First-principles data

When ordered Ga1.5Al0.5O3 (R3, no. 146) is calculated with GFN1-xTB (tight binding), the compression modulus is 138 GPa.

We ran PET-OMat-S (machine-learned potential) on In5Cu3 (Pm, no. 6) and found that its compression modulus is 48 GPa.

When gamma-nickel is calculated with DFT-PBEsol, the compression modulus is 232 GPa. Experimentally, Ni (Fm-3m) has a bulk modulus of 177.3 GPa (fcc).

We ran MACE-MPA-0 (machine-learned potential) on ordered Sn0.2Si0.8C (I-4, no. 82) and found that its compression modulus is 189 GPa.

We ran DFT-r2SCAN on actinium (Fm-3m, no. 225) and found that its compression modulus is 22 GPa.

When MoNbAs4 (Cm, no. 8) is calculated with PET-MAD-S 1.6 (machine-learned potential), the compression modulus is 119 GPa.

We ran SevenNet-l3i5 (machine-learned potential) on SnZrSr2O6 (P4/mmm, no. 123) and found that its compression modulus is 150 GPa.

We ran SevenNet-0 (machine-learned potential) on SrSnTi2O6 (Fm-3m) and found that its compression modulus is 168 GPa.

We ran MACE-MPA-0 (machine-learned potential) on Sr2HfPbO6 (C2/m) and found that its compression modulus is 142 GPa.

We ran MACE-MPA-0 (machine-learned potential) on elemental manganese (Im-3m, no. 229) (remark: not the ground state) and found that its compression modulus is 115 GPa. As measured, Mn (I-43m) has a bulk modulus of 131 GPa (powder, X-ray diffraction in a diamond anvil cell to 42 GPa).

We ran DFT-r2SCAN on CSi3 (P3m1, no. 156) and found that its compression modulus is 120 GPa.

We ran PET-MAD-S 1.6 (machine-learned potential) on HgZn2Sn3P6 (P-4m2) and found that its compression modulus is 66 GPa.